Hf6SnC(11-20) slab [R-3], thickness t = 12.7 Å by DFT (PBEsol) -> work function 3.67 eV
Nb5Se4 [I4/m] by hybrid DFT (HSE06) (remark: doubtful: it includes the strain energy of another functional's geometry) -> ΔE_f -0.84 eV atom⁻¹
MnRu2Sn [Fm-3m] by DFT (r2SCAN) (remark: not the ground state) -> cell parameter a 6.203 Å, ρ 10.46 g/cm3, average nearest-neighbor distance 2.686 Å, shortest interatomic contact 2.686 Å; vs lab value: a = 6.217 Å (powder)
BaZnGe [Cmcm] by r2SCAN+D3(BJ)-ATM -> near-Fermi-level density of states (DOS, window half-width ≈ 0.4 eV) 0.277 states/eV per atom
MgPb2S2Se(11-20) slab [P3m1], thickness t = 6.1 Å by hybrid DFT (HSE06) -> calculated band gap 1.36 eV
ordered YAs0.5Sb0.5 [P6_3/mmc] by DFT (PBEsol) -> cell volume per atom 26.4 Å³/atom
ordered In0.5Ga0.5S0.5Se0.5(100) slab [Pmn2_1], thickness t = 3.9 Å by PET-MAD-S 1.6+D3(BJ) (machine-learned potential) -> surface formation energy 0.42 J/m²
MnBiNbO5 [P1], Sb_Bi, 1 in every 4 substituted by DFT (PBEsol) -> net spin magnetic moment per cell 0.000 Bohr magnetons, largest single-site spin moment (m_max) 4.115 Bohr magnetons
LaScP [I4/mmm], Y_Sc, 1 in every 10 substituted by hybrid DFT (HSE06) -> substitution energy E_sub 0.38 eV
BaCu2In(11-20) slab [R-3m], thickness t = 6.7 Å by HISS+SOC -> near-Fermi-level density of states (DOS, window half-width ≈ 0.2 eV) 0.653 states/eV per atom
ordered Ta0.375Nb0.625N [P-6m2], Mo_Ta (site 1 of 2), 16.7% Mo substitution by BEEF-vdW -> near-Fermi-level density of states (DOS, window half-width ≈ 0.4 eV) 0.235 states/eV per atom
CsKTeCl4I2 [I-4m2] by DFT (PBEsol) -> median energy of optical transitions 4.504 eV, formation energy referenced to the I4/mmm phases of Cs2TeCl4I2 and K2TeCl4I2 3.176 meV per atom
YBiV2O8(100) slab [I-4m2], thickness t = 3.6 Å by SOGGA -> electron affinity (EA) 3.69 eV
Hf3Si [I4/mmm], neutral Hf vacancy (site 2 of 2), 36-atom cell by DFT (PBEsol) -> near-Fermi-level density of states (DOS, window half-width ≈ 0.4 eV) 0.854 states/eV per atom
Au2AgTe4 [C2/c], neutral Au-on-Ag antisite, 28-atom cell by DFT (PBEsol) -> near-Fermi-level density of states (DOS, window half-width ≈ 0.4 eV) 0.389 states/eV per atom
SrSiAs2 [I-42d], (110) surface, 5.0 Å film by DFT (PBEsol) -> ionization potential (IP) 4.43 eV
AgCoF4(010) slab [Cmmm], thickness t = 3.6 Å by DFT (PBEsol) (remark: not the ground state) -> work function 6.78 eV
AcSCl [F-43m], (110) surface, 12.3 Å film by DFT (PBEsol) -> surface formation energy 0.51 J/m²
Ta3Nb2Au [P4/mmm] by DFT-LDA -> near-Fermi-level density of states (DOS, window half-width ≈ 0.4 eV) 0.980 states/eV per atom
spinel nickel germanate by DFT (r2SCAN) -> largest single-site spin moment (m_max) 1.677 Bohr magnetons; vs lab value: ordered moment = 2.2 μB (spinel, for Ni, neutron diffraction)
Ru6IrAg [P4/mmm], V_Ir×, 32-atom supercell by r2SCAN+SOC -> near-Fermi-level density of states (DOS, window half-width ≈ 0.4 eV) 1.293 states/eV per atom
Ta8Rh, (110) film, about 14 Å thick, with Nb for the outermost Ta by hybrid DFT (HSE06) -> near-Fermi-level density of states (DOS, window half-width ≈ 0.2 eV) 0.744 states/eV per atom
RaPo [Fm-3m] by PET-MAD-S 1.6 (machine-learned potential) -> bulk elastic modulus 26 GPa
MgSc14Hf [P4/mmm] by BEEF-vdW -> near-Fermi-level density of states (DOS, window half-width ≈ 0.4 eV) 1.762 states/eV per atom